Calculated properties

r²SCAN run on YCa4Se5 [I4/mmm], neutral Ca vacancy (site 1 of 2), 30-atom cell finished: average outward movement of the atoms coordinating the defect site = 0.085 Å, maximum host-atom displacement Δr_max = 0.193 Å
GGA-PBEsol run on HfAg2S2Se [C2/m] finished: formation energy per atom = -0.7 eV atom⁻¹
DSH run on TiSn2O4 [P4_2/mbc] finished: computed widest DOS gap near the Fermi level E_F = 2.369 eV, computed ε(lowest unoccupied) − ε(highest occupied) = 2.369 eV; vs experimental value: band gap = 1.5 eV (powder, surface photovoltage spectroscopy)
HSE run on Ir2ErSi2 [I4/mmm] finished: electronic density of states near the Fermi level (within about 0.4 eV) = 0.232 states/eV per atom, spin polarization near the Fermi level = 1.80 %, max. atomic spin moment m_s = 3.005 Bohr magnetons; vs experimental value: ordered moment = 8.76 μB (for Er, neutron diffraction and Mössbauer study)
GGA-PBEsol run on NiHfSi [R-3m], (10-11) surface, 3.5 Å film finished: WF = 3.8 eV
PET-OMat-S (machine-learned potential) run on SnInAu4Sb2 [Fmmm] finished: V/N = 24 A^3/atom
HSE run on GaBaLiP2 [C2/m], (110) surface, 7.6 Å film finished: nearest-neighbor distance averaged over all atoms = 2.453 Å, height difference between the highest and lowest nuclei in the film = 7.837 Å, shortest nearest-neighbor distance = 2.111 Å
r²SCAN run on Ga5AlIn2P6Sb2 [Cm] finished: Ga–neighbour distance averaged over the 4 closest atoms = 2.473 Å, Al–neighbour distance averaged over the 4 closest atoms = 2.514 Å
HSE run on AlGa4InSb6 [P2], Te replacing Sb (next to 1 Al, 2 Ga and 1 In), 1 in 24 finished: computed ε(lowest unoccupied) − ε(highest occupied) = 0.000 eV
r2SCAN+SOC run on Al4PdSi [I4_1/amd], (110) surface, 10.5 Å film (remark: doubtful: it includes the strain energy of another functional's geometry) finished: surface formation energy = 1.1 J m-2
r²SCAN run on Sc3Se [P1], neutral Sc vacancy (13-fold site), 32-atom cell, Sc-rich finished: E_f = 1.2 eV
HSE12s run on MoTa6, slab model of the (10-11) surface, about 8 Å thick ({653} on the underlying cubic axes), with Hf for the outermost Ta finished: WF = 3.6 eV
r2SCAN+rVV10+SOC run on PdLaSi [P6_3/mmc] finished: V/N = 22 A^3/atom
GGA-PBEsol run on PdCrAs [Pnma], (001) surface, 3.8 Å film finished: magnetization M = 1.2 μB/atom
N12 run on Pt3Al [I4/mcm], Co substituting for Al, 1 in 8 finished: electronic density of states near the Fermi level (within about 0.4 eV) = 0.699 states/eV per atom, spin polarization near the Fermi level = -14.39 %, max. atomic spin moment m_s = 2.069 Bohr magnetons
r²SCAN run on Tl5LaS4 [C2/m], (100) surface, 16.6 Å film finished: nearest-neighbor distance averaged over all atoms = 2.918 Å, height difference between the highest and lowest nuclei in the film = 15.46 Å, shortest nearest-neighbor distance = 2.818 Å